Computed values

When OsTiSb (P31m) is calculated with r²SCAN, the calculated band gap is 0.00 eV. We ran GGA-PBEsol on SnCdO3 (C2/m) (in the ZnSnO3 lattice) and found that its calculated band gap is 1.38 eV. In experiments on unstrained SnCdO3 (Pnma), the band gap is 3.0 eV (powder). We ran HSE03 on ordered Ge0.5Si0.5O2 (P321) and found that its calculated band gap is 5.25 eV. We ran HSEsol on an atomically thin sheet of BiSbSeTe2 (+2% in-plane biaxial strain) and found that its calculated band gap is 0.89 eV.